rock salt UO | revPBE (remark: in its own antiferromagnetic order) | net magnetization: 0.00 μ_B/atom
rock salt CoO | HSEsol (remark: in its own antiferromagnetic order) | net magnetization: 0.00 μ_B/atom
Ti<sub>2</sub>AlC MAX phase [P6<sub>3</sub>/mmc] | HSE06+D3 | net magnetization: 0.00 μ_B/atom
GaMo4S8 [F-43m] | r²SCAN+rVV10 | net magnetization: 0.08 μ_B/atom
Fe<sub>3</sub>P [I-4] | vdW-DF3-opt2 | net magnetization: 1.35 μ_B/atom [experimental value: net moment = 1.38 μB/atom (extrapolated to 0 K, from the saturation magnetisation, on bulk and powder samples)]
ThRh3 [Pm-3m] | SCAN | net magnetization: 0.00 μ_B/atom
orthorhombic LuFeO3 [Pnma] | revPBE (remark: in its own antiferromagnetic order) | net magnetization: 0.00 μ_B/atom [experimental value: saturation moment per atom = 0.0108 μB (orthoferrite, in a saturating field, weak ferromagnetic moment of canted antiferromagnet)]
Rh2VSn [I4/mmm] | RPBE (remark: in its own antiferromagnetic order) | net magnetization: 0.00 μ_B/atom